Simulation summary

InPd₂Sr (101̄0) (P6₃/mmc), 11.9 Å slab / DFT-r2SCAN / density of states within about 0.2 eV of the Fermi level: 0.464 states/eV per atom
VZn₂O₄ (Fd3̄m) / DFT-r2SCAN / largest spin moment on one atom: 1.045 μB
Al₄GaSc₃N₈ (Cm), neutral Sc interstitial, 32-atom simulation cell / DFT-HSE06 / computed widest gap near the Fermi level: 1.550 eV / computed gap between filled and empty levels: 0.000 eV
HfCs₂BrI₅ (I4mm), neutral H at an interstitial site, 36-atom simulation cell / DFT-PBEsol (remark: doubtful) / net spin moment of the cell: 1 μB
PtNi2Cu3 (P-6m2) / DFT-HSE06 / density of states within about 0.2 eV of the Fermi level: 0.440 states/eV per atom
Ni5Cu (P4/mmm), (110) surface, 3.5 Å film / DFT-PBEsol / density of states within about 0.2 eV of the Fermi level: 1.689 states/eV per atom / largest spin moment on one atom: 0.748 μB
Pt3Ag2 (P1), Mg substituting for Ag (site 3 of 4), 1 in 12 / r2SCAN+rVV10 / density of states within about 0.4 eV of the Fermi level: 0.731 states/eV per atom
Cs2CaZn2SeS3 (Cm) / DFT-HSE06 / elastic Debye temperature: 222.0 K
O1-NiO₂ (P3̄m1) / HISS / computed widest gap near the Fermi level: 3.093 eV / computed gap between filled and empty levels: 3.093 eV
CoYb₃ (100) (Pnma), 14.3 Å slab / r2SCAN+rVV10 / work function: 2.93 eV
Cu₂KRbH₄ (F4̄3m) / DFT-HSE06 / density: 3.614 g/cm³
MnFeCo2 (P4/mmm), Ni substituting for Fe, 12.5% Ni / DFT-r2SCAN / lattice constant a: 4.023 Å / lattice constant c: 2.839 Å / mean distance from the doped site to its 8 nearest neighbours: 2.456 Å / change in volume per atom: 0.051 %
BiTlRbCs, thin (010)-oriented layer, slab thickness of about 9 Å, indexed in the ordered cell, Rb atoms nearest the surface replaced with Na / TM / ionization energy: 2.14 eV
ZrRhAg2 (I4/mmm) / DFT-PBEsol / bulk modulus: 162 GPa
In3Al2N4As (R3m), (11-20) surface, 5.3 Å film / r2SCAN+SOC (remark: doubtful: it includes the strain energy of another functional's geometry) / surface energy: 1.15 J/m2
MgCd4Te5 (R3m), (11-20) surface, 4.6 Å film / HISS / electron affinity: 3.05 eV
In₂NbTa₂Se₆ (R32) / DFT-r2SCAN / volume: 23.9 Å³/atom
CaIrO3-type MgGeO₃, Si at the Mg position, on 1 of 6 sublattice sites / DD-r2SCANH / computed widest gap near the Fermi level: 2.981 eV / computed gap between filled and empty levels: 2.634 eV; vs experiment: undoped MgGeO3 (Pbca): optical gap 5.68 eV (polycrystal, 295 K, diffuse reflectance)
BaHSeI (Cmc2₁) / MS-PBEl / computed band gap: 3.87 eV
Fe₁₀ZrSi₂ (C2/m), Ga at the Si position, on 1 of 4 sublattice sites / DFT-PBEsol / density of states within about 0.4 eV of the Fermi level: 0.949 states/eV per atom / spin polarisation near the Fermi level: -12.95 % / net spin moment of the cell: 36.64 μB / largest spin moment on one atom: 2.222 μB
AlCo₂Ta (Fm3̄m), Sb at the Ta position, on 1 of 8 sublattice sites / DFT-PBEsol / density of states within about 0.4 eV of the Fermi level: 0.644 states/eV per atom / spin polarisation near the Fermi level: -10.68 % / net spin moment of the cell: 13.87 μB / largest spin moment on one atom: 0.969 μB
VTa₂N₃ (R32) / DFT-PBEsol / longitudinal speed of sound in a polycrystal: 7.378 km/s / transverse speed of sound in a polycrystal: 4.431 km/s / elastic Debye temperature: 678.5 K
MgS2C2O6F6 (R-3) / SevenNet-l3i5+D3(BJ) (machine-learned potential) / elastic constant C44: 5.76 GPa / Poisson's ratio (Hill average): 0.207
TiMnCoGe (F-43m), (110) surface, 8.1 Å film / DFT-r2SCAN (remark: doubtful) / net moment: 0.75 μB/atom